DFT results

At the r2SCAN+D3(BJ) level, trigonal Hf3S5Se [#156] shows a lattice parameter a of 3.641 Å and a unit-cell parameter c of 17.76 Å.
At the GGA-PBEsol level, rhombohedral GaAl4P2Sb3 [#160] shows a lattice parameter a of 4.154 Å, a unit-cell parameter c of 51.01 Å, a density ρ of 3.953 g/cm^3, an average nearest-neighbor distance of 2.497 Å and a minimum atomic pair distance r_min of 2.374 Å.
According to GGA-PBE, monoclinic Hf3Zr2 [#12] has a lattice parameter a of 19.59 Å, a lattice parameter b of 3.223 Å, a unit-cell parameter c of 7.542 Å, a density ρ of 10.42 g/cm^3, an average nearest-neighbor distance of 3.141 Å and a lattice angle β of the conventional cell of 106.0 °.
At the PBE+D3(BJ) level, TaMoSe4 [Cm] shows a lattice parameter a of 12.55 Å, a lattice parameter b of 3.358 Å, a unit-cell parameter c of 5.830 Å, a density ρ of 8.107 g/cm^3, an average nearest-neighbor distance of 2.552 Å and a lattice angle β of the conventional cell of 98.89 °.
According to GGA-PBEsol, Ni substituting for Co (site 1 of 2) in LiCo2 [P63/mmc] (12.5% Ni) has a lattice parameter a of 4.637 Å, a unit-cell parameter c of 7.650 Å, a ⟨dNN⟩ (dopant site, 6-fold coordination) of 2.368 Å and a lattice volume change on a per-atom basis of -0.035 %.
At the r²SCAN level, Cs2ZrI6 [Fm-3m] shows a lattice parameter a of 11.82 Å. As measured, it has a = 11.613 Å (K2PtCl6 type).
According to rVV10, an Al atom occupying a Sn lattice site (next to 3 Se) in orthorhombic Sn2SSe [#31] (x_Al = 25%) has a lattice parameter a of 3.893 Å, a lattice parameter b of 10.72 Å, a unit-cell parameter c of 5.137 Å, a ⟨dNN⟩ (dopant site, 3-fold coordination) of 2.427 Å and a lattice volume change on a per-atom basis of -2.478 %.
At the GGA-PBE level, monoclinic NbTe2 [C2/m] shows a lattice parameter a of 15.05 Å, a lattice parameter b of 3.646 Å, a unit-cell parameter c of 9.586 Å, a density ρ of 7.098 g/cm^3, an average nearest-neighbor distance of 2.753 Å and a lattice angle β of the conventional cell of 111.7 °. When NbTe2 (C2/m) is measured, a = 19.39, b = 3.642, c = 9.375 Å (distorted 1T (1T') monoclinic, 300 K, X-ray diffraction, on the paper's own axes) and the density is 7.6 g/cm³.
At the GGA-PBE level, rhombohedral BFO shows a lattice parameter a of 5.619 Å and a unit-cell parameter c of 14.03 Å. Measurements on BiFeO3 (R3c) find a = 5.58, c = 13.867 Å (rhombohedrally distorted perovskite, bulk, hexagonal axes).
According to GGA-PBE, trigonal In2BPSb2 [#156] has a lattice parameter a of 4.187 Å, a unit-cell parameter c of 10.60 Å, a density ρ of 5.312 g/cm^3, an average nearest-neighbor distance of 2.458 Å and a minimum atomic pair distance r_min of 2.282 Å.
According to GGA-PBE, ScAlGa6O12 [P1] has a lattice parameter a of 6.210 Å, a lattice parameter b of 6.387 Å and a unit-cell parameter c of 6.705 Å.
At the GGA-PBE level, PbGe [F-43m] shows a lattice parameter a of 6.449 Å.